First-principles data

compound & space group & method & average volume per atom [Å³ per atom] & experiment \\
\hline
NaFeO2 & P41212 & PBE+U & 14.4 & NaFeO2 (Pna21): volume 13.60 Å³/atom (diffraction) \\
Ba3Y4O9 & R-3c & r2SCAN & 17.0 & - \\